Computed values

HSE predicts that Sr2Hg2PAs (space group P-6m2) has a cell volume per atom of 26.7 Å³/atom. As measured, unstrained FeCo2Ge (full-Heusler, Fm-3m) has a saturation moment per atom of 1.385 μB. LAK predicts that Heusler FeCo2Ge (+2.4% uniaxial strain along [110], other dimensions held) has a net spin moment of 1.50 μ_B/atom. HSE gives MnGe (space group P6/mmm) (on the lattice of MnSn) (remark: without LO-TO splitting) an ω_max(Γ) of 242 cm^-1. rMS-RPBEl gives Mg2ZnNi (space group P4/mmm) an electronic density of states near the Fermi level (within about 0.2 eV) of 0.409 states/eV per atom. As measured, unstrained Fe3Ga (Pm-3m) has a volume of 12.45 Å³/atom (diffraction). PET-OMat-S (machine-learned potential) gives D019 Fe3Ga (space group P63/mmc) (+0.8% biaxial strain in the (10-10) plane) a cell volume per atom of 12.3 Å³/atom. AM05+U predicts that Ba2ScZrO6 (space group Fm-3m) has an electronic density of states near the Fermi level (within about 0.2 eV) of 0.724 states/eV per atom. RPA@r2SCAN predicts that Ti2C (space group R-3m) has a ΔE_f of -0.67 eV atom⁻¹. HSE gives Ca4B2O6BrCl (space group P3m1) an electron effective mass of 0.51 m_e. GGA-PBEsol predicts that LiZnSn (space group F-43m) has a ΔE_f of -0.01 eV atom⁻¹. PET-OMAD-S (machine-learned potential) gives Ti2Ni (space group I4/mmm) (-1.2% biaxial strain in the (001) plane) (remark: without LO-TO splitting) an ω_max(Γ) of 316 cm^-1. GGA-PBEsol predicts that Ti6In2O (space group P-3m1) has a lowest zone-center optical phonon frequency (negative if imaginary) of 71.55 cm^-1. HSE gives CsCl2 (space group I4/mmm) a calculated band gap of 3.43 eV. SCAN gives Ga2AlP2As (space group I-4m2) (at 4 GPa) a calculated band gap of 1.69 eV. r2SCAN+D3(BJ)-ATM gives SO2 (space group P212121) (at 2 GPa) a calculated band gap of 2.64 eV. GGA-PBEsol gives MoIr2Si2 (space group P-3m1) a basal-plane ρλ of 7.832 10⁻¹⁶ Ω m², a ρλ along the c-axis of 10.60 10⁻¹⁶ Ω m², a Voigt-Reuss-Hill Poisson ratio ν_VRH of 0.364, a longitudinal sound velocity v_l (polycrystalline) of 5.188 km/s, an aggregate shear-wave velocity V_S of 2.396 km/s and an elastic Debye temperature θ_D of 329.0 K. HSE gives Mg2Cd2SeTe3 (space group Fmm2) a calculated E_g (direct) of 2.245 eV. r²SCAN predicts that CaIn2O4 (space group Fd-3m) has a density of 5.547 g cm⁻³, a mean nearest-neighbour distance of 2.203 Å, a cell length a of 9.280 Å and an average distance from the Ca site to its 4 nearest neighbors of 2.234 Å. r²SCAN gives Mg3Cd3S4Te2 (space group P3m1) a density of 4.011 g cm⁻³, a mean nearest-neighbour distance of 2.543 Å, a cell length a of 4.260 Å, a unit-cell parameter c of 20.90 Å and an average distance from the Cd site to its 4 nearest neighbors of 2.597 Å. AM05 gives LuAlSi2O7 (space group C2) an average high-frequency dielectric constant of 3.259 and a zero-frequency electronic refractive index (directional average) of 1.805. GGA-PBEsol predicts that SrMoF6 (space group P312) (+1.6% biaxial strain in the (11-20) plane) has a cell volume per atom of 17.0 Å³/atom. r²SCAN predicts that Cd3Hg2S3Se2 (space group R3m) has a ΔE_f of -0.58 eV atom⁻¹. GGA-PBEsol predicts that Na2SnZrS4 (space group P2/m) has a highest Γ-point phonon frequency of the simulation cell of 295.5 cm^-1. r²SCAN predicts that V2Ag2C (space group R-3m) has an electronic density of states near the Fermi level (within about 0.2 eV) of 0.696 states/eV per atom, a direction-averaged ω_p of 3.928 eV, a ħω_p,ab of 4.212 eV, a c-axis Drude plasma frequency of 3.286 eV, a (ρλ)_avg over directions of 11.54 10⁻¹⁶ Ω m² and a basal-plane ρλ of 10.22 10⁻¹⁶ Ω m². rev-vdW-DF2 predicts that ordered Hf0.5Zr0.5S2 (space group P2/m) (-2.4% biaxial strain in the (001) plane) has a cell volume per atom of 21.4 Å³/atom.